DFT results

GeSc2Te4, sheet by PBEsol (remark: without LO-TO splitting) => highest Γ-point phonon frequency 248 cm^-1
O6 Pb2 Sn1 Ti1 (Pmm2, #25) by SevenNet-l3i5 (machine-learned potential) (remark: without LO-TO splitting) => highest Γ-point phonon frequency 669 cm^-1
As1 Be1 Li1 (P4/nmm, #129), +0.75% equibiaxial strain in (110) by PBEsol+D3(BJ) (remark: without LO-TO splitting) => highest Γ-point phonon frequency 583 cm^-1
Ge1 Si5 (P3m1, #156), +2.25% equibiaxial strain in (0001) by GFN1-xTB (tight binding) (remark: without LO-TO splitting) => highest Γ-point phonon frequency 418 cm^-1
iron triantimonide (FeSb3) (Im-3, #204) by PBE (remark: without LO-TO splitting) => highest Γ-point phonon frequency 258 cm^-1
C2 Ge1 Sn3 (P3m1, #156) by PET-OMAD-S (machine-learned potential) (remark: without LO-TO splitting) => highest Γ-point phonon frequency 565 cm^-1
α-lanthanum carbide, uniaxial strain ε = +0.8% along [001] by PBEsol (remark: without LO-TO splitting) => highest Γ-point phonon frequency 1647 cm^-1
Ge1 Mg4 Sn1 (P4/mmm, #123) by SevenNet-l3i5 (machine-learned potential) (remark: without LO-TO splitting) => highest Γ-point phonon frequency 219 cm^-1
zinc-blende GaSb (F-43m), +2% uniaxial strain along [111] by MACE-MPA-0 (machine-learned potential) (remark: without LO-TO splitting) => highest Γ-point phonon frequency 197 cm^-1 [experimental value: GaSb (F-43m): highest zone-centre phonon 226 cm⁻¹ (by Raman scattering, on a bulk sample)]
Hf1 O4 V1 (I-4m2, #119), I-4m2 starting geometry by CHGNet 0.3.0 (machine-learned potential) (remark: without LO-TO splitting) => highest Γ-point phonon frequency 562 cm^-1
Al1 In1 Sb2 (P3m1, #156) by PBEsol (remark: without LO-TO splitting) => highest Γ-point phonon frequency 305 cm^-1
C2 Nb1 Ta1 (R-3m, #166) by PBE (remark: without LO-TO splitting) => highest Γ-point phonon frequency 661 cm^-1